La2Sb3Te (#115), (110) surface by r2SCAN+rVV10 -> surface energy σ 0.37 J/m^2
CuPt2Ba2 (#64), (010) surface by r2SCAN -> surface energy σ 0.46 J/m^2
Mn3Fe6Ga3Ge2 (P-6m2) by r2SCAN -> maximum on-site magnetic moment 3.39 μ_B, net magnetization 1.45 T, Fermi-level spin polarization magnitude 10 %, energy advantage of parallel spin alignment over the best alternative arrangement 8 meV per magnetic atom
CoBiSr2O6 (#14) by r2SCAN+U -> magnetic moment 0.00 Bohr magnetons per atom
ThCo2Ge2 (I4/mmm) by r2SCAN -> maximum on-site magnetic moment 0.99 μ_B, net magnetization 0.25 T, Fermi-level spin polarization magnitude 7 %, energy advantage of parallel spin alignment over the best alternative arrangement 8 meV per magnetic atom
Zn5Cu2Pt13 (#10), (001) surface by r2SCAN -> surface energy σ 1.37 J/m^2
FeCsO2 (#227) by two-component LDA -> lifetime of delocalized positrons in the perfect lattice 189 ps
orthorhombic HfSrO3 (#62) by r2SCAN -> magnetic moment 0.00 Bohr magnetons per atom
W2MgS7 (#5) by r2SCAN+rVV10 -> calculated minimum direct band gap 1.92 eV
GaO2H (#36) by r2SCAN -> heat of formation -1.71 eV atom⁻¹ [observed: GaO2H (Pnma): formation enthalpy -705.1 kJ/mol, or -1.827 eV/atom (powder, from solubility measurements and heat-capacity entropy)]
β-ZrSi, (131) surface by PBE -> work function Φ 3.47 eV
Ba4B2ON4 (#12) by r2SCAN -> average volume per atom 20.3 Å^3/atom [observed: Ba4B2ON4 (Cmce): volume 19.11 Å³/atom (diffraction)]